DFT results

InMo$_3$Se$_3$ in P6$_3$/m, No. 176; HSE06; theoretical band gap: 0.00 eV [observed: band gap = 0 eV (a metal, no gap)]
SrFe2O4 in Ama2; r²SCAN+U; theoretical band gap: 3.51 eV
K3As in P63/mmc, start: r²SCAN; GW (G0W0 from r²SCAN); theoretical band gap: 0.99 eV
Fe$_3$O$_{10}$Sr$_5$ in P4/mmm, No. 123; r²SCAN; theoretical band gap: 0.00 eV
FeO$_3$Sc in R3m, No. 160; HSE06; theoretical band gap: 3.13 eV
CdPtCl4 in P-42c; r²SCAN; theoretical band gap: 1.28 eV
Li$_5$S$_{13}$Sc$_3$Zn$_6$ in P3m1, No. 156; r²SCAN; theoretical band gap: 1.96 eV
titanium trifluoride (TiF$_3$) in P6$_3$/mcm, No. 193; r²SCAN+rVV10; theoretical band gap: 0.66 eV
InLi$_3$O$_3$ in P-31c, No. 163; HSE06; theoretical band gap: 4.74 eV
La2ZnTiO6 in R-3; r²SCAN; theoretical band gap: 3.47 eV [observed: La2ZnTiO6 (P21/c): band gap = 3.9 eV (powder, diffuse reflectance)]
Na$_3$Rb$_2$Se$_4$Tl in P4$_2$/nnm, No. 134, no spin; r²SCAN+rVV10; theoretical band gap: 1.34 eV
LiBO2 in R3; r²SCANh; theoretical band gap: 6.44 eV [observed: LiBO2 (P21/c): optical gap = 7.56 eV (vacuum-UV transmission cutoff)]
MnCoP in F-43m; r²SCAN; theoretical band gap: 0.00 eV
Au$_2$BaS$_4$Si in C222$_1$, No. 20; HSEsol; theoretical band gap: 1.69 eV
LiO$_4$VY in Pnma, No. 62; r²SCAN+U; theoretical band gap: 1.37 eV
Be(BF4)2 in P4/ncc; DD-r²SCANH; theoretical band gap: 15.95 eV